DFT results

RPBE run on cubic KCaZrNbO₆ [F4̄3m] finished: electron band mass = 0.49 m₀
r2SCAN+rVV10 run on h-boron nitride, -0.5% (0001) biaxial strain finished: unit-cell parameter a = 2.489 Å, lattice parameter c = 6.525 Å, D_calc = 2.355 g/cm³, average nearest-neighbor distance ⟨dNN⟩ = 1.437 Å, minimum first-shell coordination distance d_min of B = 1.437 Å, longest B bond length in the first coordination shell = 1.437 Å [expt.: unstrained BN (hexagonal, P63/mmc): density 2.2 g/cm³; unstrained BN (hexagonal, graphite-like (B12), P63/mmc): a = 2.51, c = 6.69 Å]
PBE run on trigonal Sr₂SiMnO₆ [P3̄m1] (remark: not the ground state) finished: largest atomic spin magnetic moment = 2.790 μB
PBEsol run on tetragonal ordered Mg₀.₅Cd₀.₂₅Zn₀.₂₅O [P4/mmm], +1% (110) biaxial strain finished: min. optical phonon freq. at Γ (imag. as negative) = 102.2 cm⁻¹
r2SCAN run on orthorhombic CrSO₄ [Pnma] finished: largest atomic spin magnetic moment = 3.760 μB
PBEsol run on tetragonal ordered PtIn₁.₅Ga₀.₅ [P4̄m2], at 4.5 GPa finished: average DOS within approximately ±0.2 eV of the Fermi level = 0.375 states/eV per atom
PBEsol run on hexagonal close-packed zirconium, strained +3.38% in shear between [0001] and [11̄00] finished: calculated band-gap energy = 0.00 eV [expt.: unstrained Zr (P63/mmc): band gap 0 eV (a metal, no gap)]
HSE06@PBE run on rocksalt lithium hydride, +2% (001) biaxial strain finished: calculated Eg (direct) = 3.946 eV
PBE run on niccolite (nickel arsenide), -2% (0001) biaxial strain finished: calculated band-gap energy = 0.00 eV [expt.: unstrained NiAs (niccolite, P63/mmc): band gap 0 eV (metallic, no gap)]
PBE run on Bi4Ti3O12 [C2/m], +1.6% biaxial strain in the (001) plane finished: hole effective mass (harmonic mean over directions) = 1.770 m₀, strain energy = 2.881 meV/atom, average in-plane stress (σxx + σyy)/2 (tensile > 0) = 2.326 GPa
PBEsol run on monoclinic ordered Ga₀.₇₅Al₀.₂₅As [Pm] finished: minimum first-shell coordination distance d_min of As = 2.454 Å, longest As bond length in the first coordination shell = 2.473 Å
PBEsol run on orthorhombic Ta₅Nb [Pmm2] finished: D_calc = 15.38 g/cm³, average nearest-neighbor distance ⟨dNN⟩ = 2.690 Å, unit-cell parameter a = 2.690 Å, b-axis lattice constant = 4.808 Å, lattice parameter c = 8.330 Å, average first-shell bond length around the Ta site = 2.974 Å
PBEsol run on monoclinic Ga₄AsN₃ [Cm] finished: formation energy = -0.25 eV atom⁻¹
PBEsol run on PdSb2 [Pa-3] finished: mean atomic volume = 22.5 Å3/atom [expt.: volume 22.45 Å³/atom (diffraction)]
vdW-DF-cx run on tetragonal LaOBiS₂ (remark: without LO-TO splitting) finished: highest optical phonon frequency at Γ = 497 cm⁻¹
PET-OMAD-S (machine-learned potential) run on orthorhombic cesium lead bromide [Pnma] finished: mean atomic volume = 36.6 Å3/atom [expt.: volume 39.66 Å³/atom (293 K, diffraction)]
PBEsol run on rhombohedral nickel subsulfide [R32], uniaxial [112̄0] strain of -2.4% finished: average DOS within approximately ±0.2 eV of the Fermi level = 0.385 states/eV per atom, strain energy = 3.749 meV/atom, applied uniaxial stress (σ > 0 for tension) = -3.741 GPa
HSE06@PBE run on SrZrO3 [P4mm] finished: calculated Eg (direct) = 5.648 eV
r2SCAN+D3(BJ) run on paraelectric antimony sulfoiodide, uniaxial [010] strain of +2.4% finished: strain energy = 2.858 meV/atom, applied uniaxial stress (σ > 0 for tension) = 1.264 GPa
PET-OMat-S (machine-learned potential) run on HfTiZr2O8 [I-42m] finished: mean atomic volume = 11.2 Å3/atom
PBEsol run on trigonal ordered In₀.₂₅Ga₀.₆₂₅Al₀.₁₂₅P [P3m1], uniaxial [11̄00] strain of +3% finished: unit-cell parameter a = 3.990 Å, lattice parameter c = 25.75 Å, D_calc = 4.070 g/cm³, average nearest-neighbor distance ⟨dNN⟩ = 2.391 Å, minimum first-shell coordination distance d_min of P = 2.354 Å, longest P bond length in the first coordination shell = 2.544 Å
WC run on tetragonal ordered Sc₀.₅In₀.₅N [P4/mmm] finished: mean atomic volume = 12.1 Å3/atom
PBEsol run on Sc2YGa2N5 [R3m] finished: formation energy = -1.21 eV atom⁻¹
PBE run on orthorhombic Hf₃SnO₈ [Pmm2], uniaxial [100] strain of -1% finished: strain energy = 0.724 meV/atom, applied uniaxial stress (σ > 0 for tension) = -1.856 GPa